How well do first-principles methods describe La2Zr2O7 (Fd-3m)?

Lattice thermal conductivity at 300 K: calculated: Boltzmann equation in PET-MAD, on a structure that the potential relaxed and DFT didn't, by the Boltzmann equation in a learned potential 1.97 W/(m K) | lab: 1.56 W/(m K) (thermal conductivity, pyrochlore); 1.55 W/(m K) (thermal conductivity, pyrochlore, approximate, at elevated temperature up to about 800 C); 1.5 W/(m K) (thermal conductivity); 2.14 W/(m K) (thermal conductivity, polycrystal, 95.5% dense, 295 K, laser flash)